Simulation summary

MgHgSeTe [P3m1] by DFT-LDA => theoretical band gap 0.00 eV
Y2Ga2AlInN6 [P1], P1 order with 50% unlike pairs by HSE06+D3(BJ)-ATM => theoretical band gap 3.23 eV
iron arsenide [P6$_3$/mmc], on the lattice of FeSb by r2SCAN meta-GGA => theoretical band gap 0.00 eV [measured: unstrained FeAs (Pnma): band gap 0 eV (metallic, no gap)]
copper chromium hafnium selenide CuCrHfSe$_4$ [P2/m], +1% uniaxial strain along [001] by HSE06 hybrid DFT => theoretical band gap 0.63 eV
GeSiC2 [P3m1], P3m1 order with 25% unlike pairs by DFT-LDA => theoretical band gap 1.77 eV
cubic Laves phase CaAl$_2$, at 2 GPa by PBE+D4 => theoretical band gap 0.00 eV
ordered In$_{1.5}$Al$_{0.5}$O$_3$ [R3] by HSEsol => theoretical band gap 3.02 eV
Ta2ZrC3 [P-3m1] by DFT (PBE) => theoretical band gap 0.00 eV
wurtzite aluminum antimonide by revPBE => theoretical band gap 1.08 eV [measured: AlSb (zincblende, F-43m): band gap 1.62 eV]
magnesium zirconium nitride Mg$_4$ZrN$_4$ [P$\bar{4}$3m] by GW (G0W0@PBE) => theoretical band gap 3.30 eV
CaVAsO$_6$ [Cm], +0.5% biaxial strain in the (001) plane by rev-vdW-DF2 => theoretical band gap 2.17 eV
rutile-type CaBr2 [P42/mnm] by HSE06@PBE => theoretical band gap 5.82 eV